{"compound": "Ag", "space_group": "Fm-3m", "method": "GFN1-xTB (tight binding)", "volume [A^3/atom]": 18.9, "measured": "volume = 16.87 Å³/atom (diffraction)"}
{"compound": "magnesium cadmium zinc oxide Mg2CdZnO4", "space_group": "R3m, No. 160", "method": "WC", "volume [A^3/atom]": 10.5}
{"compound": "Na4HgP2", "space_group": "R-3m", "method": "PBEsol", "volume [A^3/atom]": 25.9, "measured": "volume = 26.32 Å³/atom (diffraction)"}
{"compound": "Hf-Zr-Au-In compound HfZr3Au6In6", "space_group": "I-42m, No. 121", "system": "(001)-plane biaxial strain: -0.8%", "method": "PET-OMat-S (machine-learned potential)", "volume [A^3/atom]": 20.4}
{"compound": "Ga4P3As", "space_group": "R-3m", "method": "SevenNet-0 (machine-learned potential)", "volume [A^3/atom]": 17.4}
{"compound": "B11 ZrAg", "space_group": "P4/nmm", "system": "-0.5% biaxial strain in the (100) plane", "method": "r2SCAN", "volume [A^3/atom]": 19.9, "measured": "unstrained ZrAg (P4/nmm): volume = 19.85 Å³/atom (diffraction)"}
{"compound": "Ta-Mo-In compound TaMoIn6", "space_group": "P4/mmm, No. 123", "system": "(100)-plane biaxial strain: +0.5%", "method": "PBE", "volume [A^3/atom]": 21.1}
{"compound": "TiHfBiLiO6", "space_group": "F-43m, No. 216", "system": "P = 9 GPa", "method": "r2SCAN", "volume [A^3/atom]": 11.9}
{"compound": "ordered Sc0.75In0.25N", "space_group": "P4/mmm, No. 123", "system": "uniaxially strained by -2% along [100]", "method": "PBEsol", "volume [A^3/atom]": 11.4}
{"compound": "BaO6BrCl", "space_group": "Cc", "system": "+1.6% biaxial strain in the (010) plane", "method": "PBEsol", "volume [A^3/atom]": 17.8}
{"compound": "TaNbSi2", "space_group": "R-3m", "method": "MACE-MPA-0 (machine-learned potential)", "volume [A^3/atom]": 16.5}
{"compound": "titanium nickel silicide TiNiSi2", "space_group": "P4/mmm, No. 123", "system": "(110)-plane biaxial strain: -1.5%", "method": "PBEsol", "volume [A^3/atom]": 12.2}
{"compound": "α-germanium monotelluride", "system": "(11-20)-plane biaxial strain: -1.5%", "method": "PBEsol", "volume [A^3/atom]": 25.6, "measured": "unstrained GeTe (Fm-3m): volume = 26.81 Å³/atom (diffraction)"}
{"compound": "wurtzite GaAs", "space_group": "P63mc", "method": "optB88-vdW", "volume [A^3/atom]": 24.2, "measured": "GaAs (F-43m): volume = 22.59 Å³/atom (diffraction)"}
{"compound": "ordered Hf0.75Ti0.25O2", "space_group": "C222, No. 21", "system": "(001)-plane biaxial strain: +2%", "method": "MACE-MPA-0+D3(BJ) (machine-learned potential)", "volume [A^3/atom]": 13.7}
{"compound": "Ca2CeWS6", "space_group": "P4/mmm", "method": "PBEsol", "volume [A^3/atom]": 24.3}